compound	space group	case	measured	method	remark	result
monoclinic Ba$_2$V$_4$Te$_3$O$_{18}$	C2/c	-	-	optB88-vdW	-	a-axis length 20.003 angstrom; b-axis length 5.581 angstrom; unit-cell parameter c 14.793 angstrom; beta 98.93 °
Bi2Ga4O9	Pbam	-	volume = 12.65 Å³/atom (293 K, diffraction)	revPBE	-	volume 14 Å³ per atom
CrB-type scandium monosilicide	Cmcm	-	a = 3.988, b = 9.882, c = 3.659 Å (powder, experimental cell quoted from ICSD 42946, on the paper's own axes)	GGA-PBE	-	a-axis length 3.994 angstrom; b-axis length 9.909 angstrom; unit-cell parameter c 3.668 angstrom
orthorhombic indium(I) bromide	Cmcm	-	static permittivity = 34.7	GGA-PBEsol	-	static ε$_r$ 41
tetragonal InAlP$_2$	I$\bar{4}$2d	at the r2SCAN geometry	Al0.5In0.5P (alloy, F-43m): smallest direct gap = 2.61 eV (film, 6e+17 carriers per cm³, p-type cladding layer in laser structure, photoreflectance)	DD-r²SCANH with spin-orbit coupling	-	computed band gap 2.5 eV
orthorhombic GdPd	Cmcm	-	-	PBE0	-	magnetization M 3.7 μB per atom
apatite calcium fluoride phosphate	-	-	bulk modulus = 94 GPa (fluorapatite, mineral, ultrasonic)	r²SCANh	-	incompressibility 96 GPa
hexagonal close-packed zinc	-	-	shear modulus = 37.9 GPa, Young's modulus = 104.5 GPa (hcp), Poisson's ratio = 0.25 (polycrystal, 295 K), C11 = 163.68 GPa (hcp, single crystal, 295 K, adiabatic), C12 = 34.2 GPa (hcp), C13 = 50.1 GPa (single crystal, 298 K, adiabatic)	r²SCAN	-	G$_{iso}$ 42.7 GPa; orientation-averaged Young's modulus 107 GPa; aggregate Poisson's ratio 0.257; C11 211 GPa; C12 54.8 GPa; C13 58.1 GPa
CdI2-type zirconium diselenide	-	-	a = 3.8 Å (CdI2 type)	B3LYP	it relaxed far from the starting structure	a-axis length 3.872 angstrom; unit-cell parameter c 9.538 angstrom
monoclinic hafnia	-	-	smallest direct gap = 5.61 eV (monoclinic, powder, 300 K, diffuse reflectance)	HSE06, corrected for spin-orbit coupling	-	computed direct band gap 5.79 eV
UAs2	P4/nmm	-	a = 3.954, c = 8.116 Å (Cu2Sb type (C38), X-ray powder diffraction)	revPBE	-	a-axis length 3.987 angstrom; unit-cell parameter c 8.132 angstrom
Pb4Ga4GeS12	P-421c	-	a = 12.673, c = 6.128 Å (293 K, diffraction)	HSE	-	a-axis length 12.808 angstrom; unit-cell parameter c 6.235 angstrom
tetragonal zircon BVO	I4$_1$/amd	-	BiVO4 (C2/c): bulk modulus = 150 GPa	PBEsol, Reuss's bound, as under hydrostatic pressure	-	incompressibility 117 GPa
zinc-blende AlAs	F-43m	-	refractive index = 3.1 (approximate)	B3LYP	of the electrons alone, at long wavelengths	real part of the refractive index 2.85; birefringence δ 0.000
zinc-blende gallium antimonide	-	-	formation enthalpy = -43.9 kJ/mol (zincblende, 300 K)	LDA	-	E$_f$ -0.1 eV per atom
cubic nickel(II) oxide	-	-	ordered moment = 1.8 μB (for Ni, neutron diffraction)	optB86b-vdW	-	spin moment per Ni atom 1.32 μ_B
inverse spinel magnesium ferrite	Imma	-	MgFe2O4 (Fd-3m): formation enthalpy = -1427.7 kJ/mol, or -2.1139 eV/atom (298 K)	rVV10	-	E$_f$ -1.9 eV per atom
1T-iron(II) iodide	-	-	-	rVV10	-	computed band gap 0.0 eV
tetragonal zinc bromide	I4$_1$/acd	-	volume = 29.42 Å³/atom (diffraction)	optB86b-vdW	-	volume 29 Å³ per atom
tetragonal bismuth oxyselenide	I4/mmm	-	a = 3.88, c = 12.16 Å (tetragonal layered)	optB88-vdW	-	a-axis length 3.922 angstrom; unit-cell parameter c 12.368 angstrom
orthorhombic La$_3$Ni	Pnma	-	-	RPBE	-	volume 32 Å³ per atom
stannite Cu2CdSnSe4	I-42m	-	a = 5.834 Å (tetragonal)	vdW-DF-cx	-	a-axis length 5.837 angstrom; unit-cell parameter c 11.441 angstrom
C40 vanadium disilicide	P6$_4$22	-	longitudinal speed of sound = 8.757 km/s (ultrasonic), transverse speed of sound = 5.54 km/s (by ultrasonic measurement), Debye temperature = 560 K (calorimetric)	r²SCAN+D3	-	sound velocity, longitudinal 9.37 km s⁻¹; transverse elastic wave velocity 5.94 km s⁻¹; Debye characteristic temperature 843 K
orthorhombic BaV$_2$O$_5$(SeO$_3$)	Pnma	at the r2SCAN geometry	band gap = 2.13 eV (powder, UV-vis diffuse reflectance)	HISS	-	computed direct band gap 3.95 eV
orthorhombic Ba$_2$GdInTe$_5$	Cmc2$_1$	-	-	HSE	-	magnetization M 0.8 μB per atom
α-vanadium(V) oxide	Pmmn	-	a = 11.52 Å (oP14, on the paper's own axes)	r²SCAN	-	a-axis length 3.541 angstrom; b-axis length 11.520 angstrom; unit-cell parameter c 4.374 angstrom
SiS2-type beryllium bromide	-	-	volume = 26.77 Å³/atom (diffraction)	PBE0	-	volume 35 Å³ per atom
monticellite (calcium magnesium orthosilicate)	-	-	shear modulus = 55.2 GPa (monticellite (olivine), single crystal, 298 K, isotropic average)	HSE06+D3	-	G$_{iso}$ 61.2 GPa; orientation-averaged Young's modulus 156 GPa; aggregate Poisson's ratio 0.276; C11 163 GPa; C12 84.7 GPa; C13 65.2 GPa
hcp hafnium	P6$_3$/mmc	-	Debye temperature = 252 K (99.96% purity)	HSEsol	-	Debye characteristic temperature 274 K
monoclinic KEuPSe$_4$	P2$_1$/m	-	-	BEEF-vdW	-	E$_f$ -1.0 eV per atom
rock-salt lithium iodide	-	-	volume = 27.00 Å³/atom (diffraction)	r²SCAN+rVV10, at 300 K with vibrations	-	volume 28 Å³ per atom
orthorhombic HoAu$_3$	Pmmn	-	a = 4.966, b = 6.06, c = 5.086 Å (diffraction, on the paper's own axes)	r²SCAN0	-	a-axis length 4.974 angstrom; b-axis length 6.169 angstrom; unit-cell parameter c 5.048 angstrom